cubic BAs (F-43m), neutral As vacancy, 32-atom cell by PBEsol => net spin moment of the cell 1 μB, largest spin moment on one atom 0.040 μB
GeBi₂Te₄ (R3̄m), 2D sheet, 2L by HSE06 => ionization potential 5.11 eV
CrOCl, V_Cl (q = 0) in a sheet, simulation box of 24 atoms by LDA => height between the outermost atoms 5.038 Å, mean outward shift of the defect site's first shell of neighbours 0.009 Å, largest shift of a host atom 0.086 Å
thortveitite-type Cd2As2O7 (C2/m) by PBEsol => calculated smallest direct gap 1.697 eV
HfTi₃N₄ (R3̄m), Nᵢ (q = 0), simulation box of 32 atoms by PBEsol => density of states within about 0.4 eV of the Fermi level 0.357 states/eV per atom
TaNbAsP (Pc), Hf_Nb, substituted fraction x = 1/8 by PBE => substitution energy -0.25 eV
PtPdSi₂ (010) surface (Pmc2₁), d_slab = 12.2 Å by PBE => mean distance to the nearest neighbour 2.417 Å, distance between the film's outermost nuclei 10.93 Å, shortest distance between two atoms 2.382 Å
Ir₂Cu (101) surface (I4/mcm), d_slab = 5.3 Å by RPBE => calculated band gap 0.00 eV
FeCo3, (001) film, about 8 Å thick ({111} on the underlying cubic axes), with Mn for the outermost Fe by rSCAN => density of states within about 0.2 eV of the Fermi level 0.997 states/eV per atom, spin polarisation near the Fermi level -68.07 %, largest spin moment on one atom 3.475 μB
TiWCN (P3m1) by PBE => lattice constant a 2.917 Å, lattice constant c 5.612 Å, density 10.35 g/cm³, mean distance to the nearest neighbour 2.176 Å, mean distance from W to its 6 nearest neighbours 2.167 Å
SiS₂ (P4₂/nmc), 2D sheet, 1 ML by PBE+D3(BJ) => cleavage energy 0.31 J/m²
Sn₂Ge₃Si₃ (P1), Ge_Sn (q = 0) (next to 2 Ge, 1 Si and 1 Sn), simulation box of 32 atoms by HSE06@PBE => calculated widest gap near the Fermi level 0.737 eV, calculated gap between filled and empty levels 0.737 eV
CoNiSi₄ (101) surface (P4/mmm), d_slab = 12.4 Å by LDA => work function 5.13 eV
KMgP (P4/nmm), V_Mg (q = 0), simulation box of 24 atoms by LDA (remark: doubtful) => net spin moment of the cell 0.228 μB, largest spin moment on one atom 0.023 μB
CuPt-ordered In₂AsSb (112̄0) surface, d_slab = 6.7 Å by RPBE => ionization potential 4.58 eV
AlN (Fm3̄m) by PET-OMAD-S (machine-learned potential) => highest zone-centre vibration of the computed cell 724.9 cm⁻¹
VOCl (Pmmn), 2D sheet, 2L by LDA => net magnetic moment 0.67 μB per atom
Li2TaNbO6 (Amm2), neutral Li vacancy, 30-atom cell, from the pure elements by LDA (remark: doubtful: it includes the strain energy of another functional's geometry) => formation energy 5.23 eV
TaNbP₂ (Pc) by PET-OMat-S (machine-learned potential) => formation energy -0.95 eV per atom
HgS (P6₃mc) by PBEsol => lattice constant a 4.165 Å, lattice constant c 20.39 Å
In3NPSb (P3m1), neutral P vacancy, 24-atom cell by WC => density of states within about 0.4 eV of the Fermi level 0.281 states/eV per atom
Cu3PtAl12 (Im-3m) by PET-OMat-S (machine-learned potential) => bulk modulus 106 GPa
1T-HfSe2 (P-3m1), sheet, 1 layer by PBE+D3(BJ) => mean electron effective mass 0.31 electron masses
WMoO₆ (Pm), 2D sheet, 1 ML by HSE06@PBE => calculated smallest direct gap 3.709 eV
CeFeSi (100) surface (P4/nmm), d_slab = 10.0 Å by PBEsol (remark: doubtful: the average over energy may be far from the value at the Fermi level itself, and can even change the other way) => density of states within about 0.2 eV of the Fermi level 1.297 states/eV per atom
Al6C3SeS2 (P31m), (10-10) surface, 5.2 Å film by HSEsol => calculated band gap 1.55 eV
InAlP₂ (P3m1), V_In (q = 0), simulation box of 36 atoms by B3LYP (remark: doubtful) => net spin moment of the cell 1 μB
HfVS₄ (P2/m), 2D sheet, 1 ML by optB88-vdW => net magnetic moment 0.17 μB per atom
Heusler LiPd₂Ge (110) surface (Fm3̄m), d_slab = 6.4 Å by PBEsol => calculated band gap 0.00 eV [experiment: bulk LiPd2Ge (Fm-3m): band gap = 0 eV (a metal, no gap)]
VWN₂ (100) surface (Imm2), d_slab = 7.0 Å by vdW-DF-C09 => density of states within about 0.2 eV of the Fermi level 0.537 states/eV per atom
zinc-blende GaN (F-43m), (110) surface, 4.8 Å film by PBE0@PBE => electron affinity 3.71 eV [experiment: GaN (wurtzite, P63mc): electron affinity = 4.2 eV]
ZrSn₂S₆ (C2/m), 2D sheet, 1 ML by LDA => electron affinity 5.92 eV